Computed values

According to DFT-HSE06, AlB$_{2}$N$_{3}$ (space group R32) (at a pressure of 2 GPa) has a computed smallest direct gap of 3.368 eV. At the DFT-PBE level, Sn3GeSi2N8 (space group Pm) (-0.8% biaxial strain in the (010) plane) shows a computed smallest direct gap of 1.292 eV. According to DFT-PBEsol, Sc2In2GaN5 (space group R3m) has a computed smallest direct gap of 1.434 eV. At the DFT-PBEsol level, mullite-type Bi$_{2}$Al$_{4}$O$_{9}$ (biaxially strained by -1% in the (001) plane) shows a computed smallest direct gap of 2.622 eV. According to DFT-HSE06, GaBP$_{2}$ (space group P-6m2) has a computed smallest direct gap of 1.594 eV. At the HSE06@PBE level, Mg2SiO4 (space group C2/m) (at 7.5 GPa) shows a computed smallest direct gap of 7.089 eV. Measurements on Mg2SiO4 (forsterite, Pnma) at ambient pressure find a band gap of 8.8 eV (298 K, approximate value). At the DFT-r2SCAN level, β′-MoO3 (space group P21/c) (+1% biaxial strain in the (001) plane, other dimensions held) shows a computed smallest direct gap of 1.891 eV. Experiment gives MoO3 (orthorhombic alpha-MoO3, Pnma) a smallest direct gap of 3.2 eV (nanostructure, diffuse reflectance spectroscopy). According to GW (G0W0@PBE), InGa2P3 (space group Imm2) (+1% biaxial strain in the (001) plane) has a computed smallest direct gap of 1.978 eV. At the DFT-HSE06 level, InAlAsSb (space group Pmm2) (+1% (001) biaxial strain, out-of-plane dimension fixed) shows a computed smallest direct gap of 0.507 eV. At the DFT (LDA) level, MgZnSe$_{2}$ (space group P6$_{3}$mc) (at a pressure of 4 GPa) shows a computed smallest direct gap of 1.808 eV. At the DFT (LDA) level, NaPF6 (space group Fm-3m) shows a computed smallest direct gap of 7.279 eV. At the DFT-PBEsol level, GaAlPAs (space group Pmm2) ([010] axis strained uniaxially by -0.8%) shows a computed smallest direct gap of 1.267 eV. At the DFT-r2SCAN level, CdGeO3 (space group R-3c) (-2% biaxial strain in the (0001) plane) shows a computed smallest direct gap of 1.999 eV. According to DFT-HSE06, rutile titanium(IV) oxide (in the unit cell of MoO$_{2}$) has a computed smallest direct gap of 3.055 eV. In the lab, unstrained TiO2 (rutile, P42/mnm) shows a smallest direct gap of 3.2 eV. At the HSE06@PBE level, BaCdF$_{2}$Cl$_{2}$ (space group R-3m) shows a computed smallest direct gap of 5.366 eV. According to DFT-HSE06, PbSrTi$_{2}$O$_{6}$ (space group Amm2) (in the unit cell of BaSrTi$_{2}$O$_{6}$) has a computed smallest direct gap of 3.816 eV. According to HSEsol, Ge$_{2}$Sb$_{2}$Se$_{5}$ (space group Cm) (biaxially strained by -0.8% in the (010) plane) has a computed smallest direct gap of 0.348 eV. At the DFT (LDA) level, Mo$_{4}$S$_{7}$Se (space group Pm) shows a computed smallest direct gap of 1.314 eV. According to DFT-r2SCAN, In$_{3}$AlO$_{6}$ (space group R3) has a computed smallest direct gap of 2.542 eV. According to GFN1-xTB (tight binding), Mo4Se3S5 (space group Cm) (remark: doubtful: it relaxed to a cell whose proportions differ from the given one's by over 8%) has a computed smallest direct gap of 1.099 eV. According to RPBE, InGaSTe (space group Pmn2$_{1}$) ([100] axis strained uniaxially by -1.5%) has a computed smallest direct gap of 1.241 eV. At the DFT-PBE level, WMoO$_{6}$ (space group Pc) shows a computed smallest direct gap of 1.484 eV. At the HSE06@PBE level, MgSnO2 (space group P21/m) (+2.4% shear strain between [001] and [010]) shows a computed smallest direct gap of 3.144 eV. According to rSCAN, Cu$_{2}$InScO$_{4}$ (space group P-3m1) has a computed smallest direct gap of 1.365 eV. At the DFT-PBE level, ScInGe$_{2}$Al$_{2}$O$_{8}$ (space group Pm) (at a pressure of 3 GPa) shows a computed smallest direct gap of 2.232 eV. At the PBE0 level, Cu2In2SeS3 (space group C2) shows a computed smallest direct gap of 1.746 eV. Experimentally, CuInS1.5Se0.5 (alloy, I-42d) has a band gap of 1.3 eV (film, spray pyrolysis). According to PBE+U, MgSeO4 (space group Cmcm) has a computed smallest direct gap of 3.303 eV. According to PBE0@PBE, ZrSiO$_{4}$ (zirconium(IV) silicate) (space group I-4m2) has a computed smallest direct gap of 6.012 eV. At the GW (G0W0@PBE) level, KBiTe2 (space group R-3m) (+1.6% biaxial strain in the (0001) plane) shows a computed smallest direct gap of 1.694 eV. At the GW (G0W0@PBEsol) level, Li$_{9}$P$_{2}$N (space group R-3m) (biaxially strained by +3% in the (10-10) plane) shows a computed smallest direct gap of 2.026 eV. At the HSE06@PBE level, ZnSnPbBr6 (space group P312) (at 8 GPa) shows a computed smallest direct gap of 1.329 eV. According to HSE06@PBE, AlB$_{4}$N$_{5}$ (space group Cm) (at a pressure of 12 GPa) has a computed smallest direct gap of 3.878 eV.